* K3CuGe4 (Pmmn): r²SCAN mean Bader charge (K) 0.78 e, mean Bader charge (Cu) -0.20 e, mean Bader charge (Ge) -0.53 e
* Rb3MnF7 (#127): r²SCAN+U elastic constant (C11) 36.3 GPa, elastic constant (C12) 27.9 GPa, elastic constant (C13) 22.5 GPa, elastic constant (C33) 59.6 GPa, elastic constant (C44) 21.3 GPa, elastic constant (C66) 20.0 GPa
* Sb3AsS6 (P21/m): r²SCAN+rVV10 hole mass (along b) 0.66 m_e, hole mass (at 5° from the normal to the bc plane) 2.3 m_e, hole mass (at 5° from c) 6.3 m_e
* RbKSiTeS2 (C2/m): r²SCAN+rVV10 quadrupole coupling size (K) 1.53 MHz, highest NQR line (K) 0.809 MHz, field gradient Vzz (Si) -3.13 ×10²¹ V/m², field gradient's asymmetry (Si) 0.66, field gradient Vzz (Te) 51.0 ×10²¹ V/m², field gradient's asymmetry (Te) 0.10
* ScHfFe4 (#216): r²SCAN shear modulus 85.1 GPa, Young's modulus 212 GPa, Poisson ratio 0.24, density 8.54 g/cm³, hydrostatic bulk modulus 138 GPa, universal anisotropy index 0.12
* NaV6O11 (#36): HSE06 theoretical band gap 1.42 eV
* Sc3AgN (#140): r²SCAN volume 17.1 Å³/atom
* V2CrRu3 (#65): r²SCAN site moments (V) 0.49 μB, site moments (Cr) 2.80 μB
* SrNiRhSn2 (#129): r²SCAN plasma frequency 3.92 eV, rms Fermi velocity 5.42 ×10⁵ m/s, resistivity times mean free path 18.2 ×10⁻¹⁶ Ω m², lowest plasma frequency 3.36 eV, highest plasma frequency 4.17 eV, resistivity times mean free path along best axis 15.5 ×10⁻¹⁶ Ω m²
* TaMo2Se4S2 (R3m): r²SCAN+rVV10 volume 20.2 Å³/atom
* NaBa4U3O12 (#229): r²SCAN+U magnetic moment 0.00 μB/atom
* AgTeF5 (C2/c): r²SCAN theoretical band gap 1.56 eV
* CaCuF4 (#30): r²SCAN shifted to the HSE06 gap onset of direct absorption at 1 per μm 4.38 eV, theoretical onset above band gap 0.40 eV, onset of direct absorption at 10 per μm 4.44 eV, direct absorption at 589 nm 0.00 per μm, efficiency of an ideal solar cell 0.5 μm thick by direct absorption 0.0 %
* SrGa2Sn4 (Cmmm): r²SCAN states at the Fermi level 0.39 per eV per atom
* Cs3Cd2SnF9 (P-3m1): HSE06 theoretical band gap 3.70 eV
* BaYSn (#129): r²SCAN sizes of spin moments (with spin-orbit coupling, Y) 0.35 μB
* Ca5In4Ga (#123): r²SCAN width of hyperbolic range 0.00 eV, mean interband ε2 from 800 to 2500 nm 13
* Ba2NiAuAs2 (#187): r²SCAN+rVV10 nearest neighbours (Au–As) 2.51 Å, nearest neighbours (Ni–As) 2.51 Å, nearest neighbours (Ba–Ni) 3.36 Å
* PuRuSb (#189): r²SCAN net spin moment (with spin-orbit coupling) 4.34 μB per formula unit
* VIrGe (#187): r²SCAN states at the Fermi level per eV per atom of its element (V 3d) 1.14, states at the Fermi level per eV per atom of its element (Ir 5d) 0.32, states at the Fermi level per eV per atom of its element (Ge 4s) 0.014, states at the Fermi level per eV per atom of its element (Ge 4p) 0.16
* AgAuF4 (#70): r²SCAN volume 15.0 Å³/atom [expt.: AgAuF4 (I4/mcm): volume 15.12 Å³/atom (diffraction)]
* MnAs2Se4 (C2/m): r²SCAN+rVV10 mean Bader basin volume (Mn) 12.2 Å³, mean Bader basin volume (As) 19.5 Å³, mean Bader basin volume (Se) 28.7 Å³
* KCuFe2Cl8 (#147): r²SCAN+U+rVV10 volume 24.2 Å³/atom
* Ca3PtCu (#59): r²SCAN elastic constant (C44) 0.8 GPa, elastic constant (C55) 23.7 GPa, elastic constant (C66) 30.9 GPa